First-principles data

| Compound | Space group | Case | Functional | Remark | Result | observed |
|---|---|---|---|---|---|---|
| pentacene | P1̄, #2 | at p = 1 GPa | HSE06+D3 | - | lattice constant a 6.069 Å; lattice constant b 7.512 Å; lattice constant c 14.20 Å; density 1.471 g/cm³; mean distance to the nearest neighbour 1.150 Å; shortest distance from C to its first shell of neighbours 1.082 Å | C22H14 (P-1): a = 6.256, b = 7.813, c = 14.615 Å (powder, 295 K, energy-dispersive XRD, on the paper's own axes) |
| InBAsSb | P4/mmm, #123 | - | optB88-vdW | - | calculated band gap 0.00 eV | - |
| LaSiNbO₆ | P3̄1c, #163 | - | PBEsol+DMFT | - | largest lasting moment of a d shell in the paramagnet 0.000 μB; largest instantaneous moment of a d shell 1.343 μB | - |
| PdNi₂In intermetallic | P4/mmm, #123 | - | v2-sregTM | - | calculated band gap 0.00 eV | - |
| Mn₄AlC₂As | P6̄m2, #187 | moments aligned ferromagnetically | HSE03 | - | density of states within about 0.2 eV of the Fermi level 0.362 states/eV per atom; spin polarisation near the Fermi level 0.79 %; largest spin moment on one atom 3.393 μB | - |
| GeSb2Te4 | I-4m2 | - | r2SCAN | - | volume 31.8 Å³ per atom | - |
| Ca₄As₂BrI | R3̄m, #166 | - | PBEsol | - | elastic Debye temperature 255.5 K | - |
| Sr₂SnTe₃ (strontium tin telluride) | P3̄m1, #164 | - | PBEsol | - | elastic constant C13 30.02 GPa; elastic constant C33 59.23 GPa; elastic constant C44 34.37 GPa; Poisson's ratio (Hill average) 0.258; longitudinal speed of sound in a polycrystal 3.557 km/s; transverse speed of sound in a polycrystal 2.032 km/s | - |
| Mo₄Cu₃ intermetallic | Fmmm, #69 | +2.4% uniaxial deformation along [001] | HSE06 | - | density of states within about 0.2 eV of the Fermi level 0.582 states/eV per atom | - |
| Mg₂FeCu₃ intermetallic | R3̄m, #166 | - | EAM (force field) | not the ground state | shear modulus (Hill average) 40.80 GPa; Young's modulus (Hill average) 109.0 GPa; elastic constant C11 169.7 GPa; elastic constant C12 83.69 GPa; elastic constant C13 79.05 GPa; elastic constant C33 170.6 GPa | - |
| Li₄NI | P4/nmm, #129 | - | r2SCAN+D3(BJ) | - | hole mass (harmonic mean over directions) 0.988 m_e | - |
| HfMn2Zn3 | P4/mmm | - | HSE03 | - | net magnetic moment 0.00 μB per atom | - |